Simulation summary

| compound | space group | case | functional | calculated band gap [eV] | experiment |
|---|---|---|---|---|---|
| Zr3Ga5 | Cmcm | - | HSE06 | 0.00 | - |
| (110) Zr<sub>4</sub>Co surface | Ibam, no. 72 | 10.9 Å film | HSE06 | 0.00 | - |
| (100) RbCl<sub>3</sub> surface | P-1, no. 2 | 5.5 Å film | GGA-PBEsol | 2.55 | - |
| Hf3Zn2 | P4/mmm | (110) surface, 4.6 Å film | HSE06 | 0.00 | - |
| (110) Zr<sub>2</sub>NbIn surface | P4/mmm, no. 123 | 5.0 Å film | PBEsol+DMFT | 0.00 | - |
| (001) β-Mn-type Mo<sub>3</sub>Al<sub>2</sub>C surface | - | 5.1 Å film | HSE06 | 0.00 | bulk Mo3Al2C (P4132): band gap = 0 eV (a metal, no gap) |
| Ti4RhAg | P4/mmm | (110) surface, 6.4 Å film | HSE06 | 0.00 | - |
| (110) ordered Hf<sub>0.8</sub>Zr<sub>0.2</sub>C surface | I4/m, no. 87 | 10.3 Å film | HSE06 | 0.00 | - |
| Sc4Pt3Sn | Pmm2 | - | r²SCAN | 0.00 | - |
| (100) AuAsTe surface | C2/m, no. 12 | 11.8 Å film | MS0 | 0.00 | - |
| (010) TiPtSi<sub>2</sub> surface | Pmn2<sub>1</sub>, no. 31 | 11.1 Å film | HSE06 | 0.00 | - |
| YScSi<sub>3</sub>Ge<sub>3</sub> | C2/m, no. 12 | - | WC | 0.00 | - |